Simulation summary

* rhombohedral indium scandium oxide InScO$_{3}$ [R3c], at 5 GPa: CHGNet 0.3.0 (machine-learned potential) volume per atom 12.2 Å^3/atom
* tetragonal ordered Si$_{0.5}$Ge$_{0.5}$ [I$\bar{4}$m2], +1% uniaxial strain along [110]: MACE-MPA-0 (machine-learned potential) volume per atom 21.8 Å^3/atom
* orthorhombic Pb$_{4}$C$_{3}$Ge [Amm2], -2% biaxial strain in the (010) plane: PET-MAD-S 1.6 (machine-learned potential) volume per atom 21.5 Å^3/atom
* rhombohedral Sb$_{2}$CoFeO$_{6}$ [R3]: PET-OMat-S (machine-learned potential) volume per atom 12.3 Å^3/atom
* orthorhombic SrCaPI [Pmm2], at 4.5 GPa: MACE-MPA-0 (machine-learned potential) volume per atom 37.3 Å^3/atom
* CsI [Fm-3m]: DFT-LDA volume per atom 52.5 Å^3/atom [measured: CsI (Pm-3m): volume = 47.62 Å³/atom (diffraction)]
* BaPbHf2O6 [P4/mmm]: GGA-PBE volume per atom 14.5 Å^3/atom
* tetragonal hafnium niobium nitride Hf$_{4}$NbN$_{5}$ [I4/mmm], +3% biaxial strain in the (001) plane: GGA-PBEsol volume per atom 11.8 Å^3/atom
* cubic intermetallic Pt$_{2}$BeGa [Fm$\bar{3}$m]: GGA-PBE volume per atom 13.6 Å^3/atom
* rhombohedral zirconium niobium carbide ZrNbC$_{2}$ [R$\bar{3}$m]: optB86b-vdW volume per atom 12.1 Å^3/atom
* rhombohedral ordered Mg$_{0.2}$Zn$_{0.8}$O [R$\bar{3}$m]: SevenNet-l3i5 (machine-learned potential) volume per atom 10.1 Å^3/atom
* Mo [Im-3m], at 6 GPa: GGA-PBE volume per atom 15.5 Å^3/atom [measured: Mo (Im-3m) at ambient pressure: volume = 15.58 Å³/atom (diffraction)]
* hexagonal manganese palladium germanide MnPdGe [P$\bar{6}$2m]: GGA-PBE volume per atom 15.0 Å^3/atom [measured: volume = 15.17 Å³/atom (diffraction)]
* hexagonal Na$_{6}$SbBi [P$\bar{6}$m2], -1% uniaxial strain along [0001]: PET-MAD-S 1.6 (machine-learned potential) volume per atom 29.6 Å^3/atom
* tetragonal ordered Hf$_{0.5}$Zr$_{0.5}$O$_{2}$ [P$\bar{4}$m2], +1% uniaxial strain along [110]: SevenNet-0 (machine-learned potential) volume per atom 11.6 Å^3/atom
* triclinic lutetium silver vanadium oxide LuAgV$_{4}$O$_{12}$ [P$\bar{1}$]: GGA-PBEsol volume per atom 14.6 Å^3/atom
* tetragonal ordered Ge$_{0.75}$Sn$_{0.25}$S$_{0.5}$Te$_{0.5}$ [P4/mmm], at 2 GPa: GGA-PBEsol volume per atom 23.4 Å^3/atom
* rhombohedral YNbCS [R3m]: GGA-PBEsol volume per atom 15.4 Å^3/atom
* WC-type NbN [P$\bar{6}$m2], at 6 GPa: AM05 volume per atom 10.6 Å^3/atom [measured: NbN (P-6m2) at ambient pressure: volume = 10.44 Å³/atom (diffraction)]
* RbBa4Sb3O [I4/mcm]: GGA-PBE volume per atom 38.0 Å^3/atom
* hexagonal intermetallic IrCo$_{7}$ [P$\bar{6}$m2], -1.5% biaxial strain in the (0001) plane: PET-OMat-S (machine-learned potential) volume per atom 11.2 Å^3/atom
* cuprite Cu$_{2}$O, +4.5% biaxial strain in the (001) plane: PET-OMAD-S+D3(BJ) (machine-learned potential) volume per atom 12.2 Å^3/atom [measured: unstrained Cu2O (Pn-3m): volume = 12.97 Å³/atom (diffraction)]
* tetragonal ordered Ni$_{3}$Ge$_{0.5}$Si$_{0.5}$ [P4/mmm], +2% biaxial strain in the (001) plane: PET-OMAD-S (machine-learned potential) volume per atom 10.8 Å^3/atom
* Pt3Pd3GeSi2 [Amm2], +2.4% biaxial strain in the (001) plane: PET-OMat-S (machine-learned potential) volume per atom 15.1 Å^3/atom